Simulation summary

At the r²SCAN level, Ca5Sn2As (calcium tin arsenide) (space group I4/mcm) shows a distance to the convex hull of 88 meV/atom, a cohesion energy of 3.34 eV per atom, a density ρ of 3.58 g cm⁻³ and a ΔEf with SOC of -0.867 eV per atom.

According to r²SCAN+rVV10, Cs6Br3Cl2 (space group C2/m) has a distance to the convex hull of 55 meV/atom, a cohesion energy of 2.99 eV per atom and a density ρ of 3.40 g cm⁻³.

According to r²SCAN, the Zr-Zn-In compound Zr3Zn4In2 (space group C2/m) has a distance to the convex hull of 29 meV/atom.

At the r²SCAN+rVV10 level, Ca5Ge2Sb2 (space group Cmce) shows a distance to the convex hull of 77 meV/atom, a DOS(EF) of 0.21 per eV per atom and an unrenormalised electronic heat capacity coefficient of 4.41 mJ/(mol K²).

At the r²SCAN level, MgSc4C2Se (space group P-6m2) shows a distance to the convex hull of 29 meV/atom, a cohesion energy of 5.34 eV per atom, a DOS(EF) of 0.26 per eV per atom and an unrenormalised electronic heat capacity coefficient of 4.88 mJ/(mol K²).

At the r²SCAN+U level, BiW4O12 (bismuth tungsten oxide) (space group Fmmm) shows a distance to the convex hull of 81 meV/atom, a DOS(EF) of 0.11 per eV per atom, an unrenormalised electronic heat capacity coefficient of 4.2 mJ/(mol K²), a density ρ of 8.34 g cm⁻³ and a Fermi-level density of states g(EF) in the presence of SOC of 0.10 per eV per atom.

At the r²SCAN+rVV10 level, Na2LiNpI6 (sodium lithium neptunium iodide) (space group R3) shows a distance to the convex hull of 37 meV/atom.

According to r²SCAN, the Zr-Ti-Nb compound ZrTiNb (space group I2_12_12_1) has a distance to the convex hull of 105 meV/atom, a cohesion energy of 5.50 eV per atom, a DOS(EF) of 1.65 per eV per atom, an unrenormalised electronic heat capacity coefficient of 11.64 mJ/(mol K²) and a density ρ of 6.50 g cm⁻³.

According to r²SCAN, the Ti-Nb-Mn compound TiNb3Mn8 (space group Cm) has a distance to the convex hull of 33 meV/atom.

At the r²SCAN level, La6In2C (lanthanum indium carbide) (space group Fm-3m) shows a distance to the convex hull of 2 meV/atom, a cohesion energy of 4.46 eV per atom, a DOS(EF) of 0.54 per eV per atom and an unrenormalised electronic heat capacity coefficient of 11.43 mJ/(mol K²).

According to r²SCAN, FeB-type LaSi has a distance to the convex hull of 0.0 meV/atom, a cohesion energy of 5.10 eV per atom, a DOS(EF) of 0.70 per eV per atom, an unrenormalised electronic heat capacity coefficient of 3.28 mJ/(mol K²) and a density ρ of 5.35 g cm⁻³. Experiment gives it a Sommerfeld coefficient of 5.34 mJ/(mol K²) (from the low-temperature heat capacity, on a polycrystal) and a density of 5.386 g/cm³ (orthorhombic, X-ray density).

According to r²SCAN, Na4PaNp3N8 (sodium protactinium neptunium nitride) (space group R-3m) has a distance to the convex hull of 28 meV/atom.